compound, space group, case, theory, theoretical electronic band gap [eV], expt.
cubic BaNbO3, -, -1% biaxial strain in the (001) plane, DFT (PBEsol), 0.00, -
CsGaS2-mC16, C2/c, +1% uniaxial strain along [010], HSE06@PBE, 4.02, -
LiCuCl2, R-3m, at 6 GPa, hybrid DFT (HSE06), 4.42, -
KI, Fm-3m, -, HSE06@PBE, 4.91, band gap 6.0 eV (rocksalt)
PbSnO3, P4mm, -, PBE0, 3.63, "PbSnO3 (Fd-3m): band gap 2.8 eV (powder, UV-vis diffuse reflectance)"
Li2AgVO4, P-6m2, -, DFT (PBEsol), 0.00, -
Mg2AsCl, P3m1, -1.2% biaxial strain in the (0001) plane, GW (G₀W₀@LDA), 1.87, -
BaPbSn2O6, P4/mmm, -, B3LYP, 3.21, -
VWN2, Imm2, -1% uniaxial strain along [100], DFT (r2SCAN), 0.00, -
HfSn3O8, Pmmm, +3% biaxial strain in the (010) plane, DFT (PBE), 0.52, -
Ba2BiTaO6, R-3, "+2% biaxial strain in the (0001) plane, other dimensions held", hybrid DFT (HSE06), 3.68, "Ba2BiTaO6 (R-3): band gap 3.2 eV (film, 40 nm, optical absorption)"
GaAlO3, R3c, on the lattice of InAlO3, hybrid DFT (HSE06), 4.44, "GaAlO3 (alloy, R-3c): band gap 6.45 eV (film, XPS energy-loss onset)"
LiFeHf2O6, R3, -, DFT (PBE), 1.05, -
Au2ZnSiS4, I-42m, at 4 GPa, PBE0@PBE, 2.14, -
TiW4, Fmmm, -0.8% biaxial strain in the (001) plane, DFT (PBEsol), 0.00, -
Sc2Ti2O7, C2/m, -, HSEsol, 5.30, -